DFT results

A sheet of 1T-SnSe2 [P-3m1] (5 layers) was studied in DFT (r2SCAN), where its ionisation energy equals 6.13 eV.
A (001)-oriented surface of YP [Fm-3m, No. 225] (11.2 Å thin film) was studied in DFT-PBE, where its E_vac − E_F equals 4.02 eV.
Within GFN1-xTB (tight binding), In3AlN4 [Pm] is found to have a compression modulus of 80 GPa.
Within DFT-PBEsol, a (110)-oriented surface of Fe3Ni2 [C2/m, No. 12] (11.3 Å thin film) is found to have a mean nearest-neighbour distance of 2.387 angstrom, a separation of the film's two opposite outermost atomic planes of 9.597 angstrom and a smallest interatomic separation of 2.360 angstrom.
Within PET-OMat-S (machine-learned potential), a (010)-oriented surface of Ta2NbC3 [Immm, No. 71] (9.0 Å thin film) is found to have a specific surface energy of 1.16 J m⁻².
Within PBE+D3(BJ), Se replacing Cl (next to 3 Mo) in ordered W0.5Mo0.5PCl [P3m1, No. 156] (1 out of 8) is found to have a length of lattice vector a of 3.152 angstrom, a c-axis length of 12.12 angstrom, an average nearest-neighbor distance at the 3-coordinate dopant site of 2.520 angstrom and a per-atom volume change ΔV/V_0 of -0.252 %.
Within DFT (r2SCAN), a (100)-oriented surface of Bi2NbVO8 [I-4m2, No. 119] (11.1 Å thin film) is found to have a mean nearest-neighbour distance of 1.870 angstrom, a separation of the film's two opposite outermost atomic planes of 10.09 angstrom and a smallest interatomic separation of 1.668 angstrom.
Within DFT-PBE, a (11-20)-oriented surface of Si2CGe [R3m, No. 160] (5.2 Å thin film) is found to have a specific surface energy of 0.62 J m⁻².
Within r²SCAN+SOC, the (11-20) surface of TaPbS2 [P63/mmc] (5.1 Å film) is found to have an E_vac − E_F of 4.22 eV.
A neutral I vacancy in LaOI [P4/nmm, No. 129] (24-atom host supercell, chemical potentials taken from the elemental phases) was studied in DFT (LDA), where its E_form equals 4.13 eV.
Within DFT-PBEsol, the (110) surface of Nb2WMo2 [C2/m] (4.2 Å film) is found to have a mean nearest-neighbour distance of 2.476 angstrom, a separation of the film's two opposite outermost atomic planes of 2.800 angstrom and a smallest interatomic separation of 2.455 angstrom.
A film with its surfaces parallel to the (10-10) planes of Li3LaBi2 (thickness ≈ 12 Å, Ag substituted for the outermost Li) was studied in DFT-PBEsol, where its mean nearest-neighbour distance equals 2.846 angstrom, its thickness between the outermost atoms equals 11.01 angstrom and its d_NN between a substituted site and the rest of the film equals 2.702 angstrom.
When TaS2 (P63/mmc) is measured, the work function is 5.6 eV. A 2D sheet of TaS2 [R-3m, No. 166] (1L) was studied in DFT (LDA), where its E_vac − E_F equals 5.27 eV.
Experimentally, NaCl (Fm-3m) has an ionisation energy of 9 eV. Within DFT-PBEsol, a (001)-oriented surface of NaCl (14.0 Å thin film) is found to have an ionisation energy of 6.69 eV.
A 2D sheet of alpha-PtO2 [P63mc, No. 186] (2 layers thick) was studied in PBE+D3(BJ), where its mean nearest-neighbour distance equals 2.046 angstrom, its thickness between the outermost atoms equals 6.185 angstrom and its average spacing between adjacent layers equals 4.287 angstrom.
A (11-20)-oriented surface of AuAlTe2 [R3m, No. 160] (6.7 Å thin film) was studied in vdW-DF-cx, where its electronic density of states near the Fermi level (within about 0.2 eV) equals 0.288 states/eV per atom.
A (11-20)-oriented surface of hexagonal Li3P [P63/mmc, No. 194] (8.5 Å thin film) was studied in DFT (r2SCAN), where its ionisation energy equals 4.07 eV.
In experiments on SiO2 (amorphous), the mean surface energy is 0.259 J/m² (296 K, surface in air, HF solution calorimetry). A (100)-oriented surface of rutile-type SiO2 (8.5 Å thin film) was studied in SevenNet-l3i5 (machine-learned potential), where its specific surface energy equals 1.03 J m⁻².
Within revPBE, a (010)-oriented surface of CoAgCu3 [Imm2, No. 44] (7.2 Å thin film) (remark: doubtful: it includes the strain energy of another functional's geometry) is found to have a specific surface energy of 1.42 J m⁻².
Within DFT-PBE, a (110)-oriented surface of GaAs (22.4 Å thin film) is found to have a mean nearest-neighbour distance of 2.489 angstrom, a separation of the film's two opposite outermost atomic planes of 20.88 angstrom and a smallest interatomic separation of 2.465 angstrom.
In the lab, MgSiO3 (R-3) shows a volume of 8.75 Å³/atom (diffraction). akimotoite (MgSiO3) was studied in rigid-ion Morse (force field), where its volume per atom equals 9.3 Å3/atom.
Within WC, AuAg [R-3m, No. 166] is found to have a computed band-gap energy of 0.00 eV.
Within PBE+D3(BJ), a neutral Ge vacancy in HfGeTe4 [Cmc21, No. 36] (36-atom supercell) (remark: doubtful: the moment doesn't fit the electron count, so bands are partly filled on this k-mesh) is found to have a net magnetic moment of the simulation cell (spin only) of 0.515 μB and a largest on-site spin moment of 0.092 μB.
A (11-20) film of Ti (about 9 Å thick, with Ta for the outermost Ti) was studied in rSCAN, where its electronic density of states near the Fermi level (within about 0.2 eV) equals 1.456 states/eV per atom.